DFT results

We ran RPBE on the Pb2SeTe(11-20) surface [R-3m] (9.0 Å thick layer) and found that its calculated min. direct gap is 1.122 eV. In experiments on bulk PbSe0.5Te0.5 (alloy, Fm-3m), the band gap is 0.3 eV (300 K, optical gap).

We ran AM05 on indium gallium arsenide (In2Ga3As5) [C2] and found that its calculated min. direct gap is 0.151 eV. When Ga0.6In0.4As (alloy, F-43m) is measured, the band gap is 0.9 eV (polycrystal, direct, n-type, extrapolated to 0 K, optical absorption).